Computed values

| Formula | Symmetry | System | Theory | Mean atomic volume [A^3/atom] | experimental value |
|---|---|---|---|---|---|
| Mg4HfN4 | Cmcm, #63 | - | r²SCAN | 12.9 | - |
| Li4Cu2Te3 | P-3m1 | - | r²SCAN+D4 | 20.6 | - |
| Mg3BeS4 | P-43m, #215 | - | HSEsol | 20.0 | - |
| YIn7N8 | P3m1, #156 | - | r²SCAN+rVV10 | 15.8 | - |
| Mg2ZrAlB8 | P2/m, #10 | - | r²SCAN | 9.7 | - |
| InGaP2 | Pmn21 | - | HSE | 22.9 | - |
| InV7O18 | C2, #5 | - | r²SCAN+U | 21.3 | - |
| La4PdTe4 | P-43m, #215 | nonmagnetic calculation | r²SCAN | 32.1 | - |
| LiGaWMo2O8 | Cm, #8 | - | HSE | 10.2 | - |
| SrCaPbZr3O9 | Pnma, #62 | - | r²SCAN | 13.7 | - |
| Pd5CuHg3 | P63/mcm, #193 | - | r²SCAN | 16.6 | - |
| CsCuAuNbTe4 | Pna21 | - | r²SCAN+rVV10 | 32.7 | - |
| BeI2 | Ibam, #72 | - | HSE06+D3 | 31.9 | volume 34.29 Å³/atom (diffraction) |
| Sn3GeS4 | R3, #146 | - | HSEsol | 22.9 | - |
| CuMg3O4 | I41/acd, #142 | - | r²SCAN+U+rVV10 | 9.3 | - |
| Cd4Te3Se | Pmm2, #25 | - | r²SCAN+rVV10 | 33.0 | - |
| CaAs2O6 | P-31m, #162 | - | HSE | 11.5 | - |
| GaSi4As | Imm2, #44 | - | r²SCAN | 21.0 | - |
| LaIn14As | P4/mmm, #123 | - | r²SCAN+rVV10 | 26.2 | - |
| ScBr3 | R-3 | - | r²SCAN+rVV10 | 29.9 | - |
| Zn3Al2Ge3P8 | P-4, #81 | - | r²SCAN | 20.1 | - |
| Zr3SnO8 | P2, #3 | - | HSE | 12.2 | - |
| YBO3 | R-3c | - | r²SCANh | 11.8 | YBO3 (Cmcm): volume 10.89 Å³/atom (diffraction) |
| YScTi | P63/mmc, #194 | - | r²SCAN | 25.1 | - |
| Ru2HfSi | Fm-3m, #225 | - | r²SCAN+rVV10 | 14.4 | - |
| Tl2Pb4Mg3Ge4S16 | I-42d, #122 | - | HSE | 24.7 | - |
| HgGeS | Pmn21, #31 | - | r²SCAN+rVV10 | 24.5 | - |
| Li3Ti3Ta2Co5Ge5 | R3m, #160 | - | r²SCAN | 13.1 | - |
| GaAlO2 | R-3m, #166 | - | r²SCAN | 10.3 | - |
| PbSi2Se2 | P-3m1, #164 | - | r²SCAN+rVV10 | 25.7 | - |
| MgHf3B8 | Pmmm | - | r²SCAN | 9.8 | - |
| Bi3TeO7 | C2221, #20 | - | r²SCAN | 15.3 | - |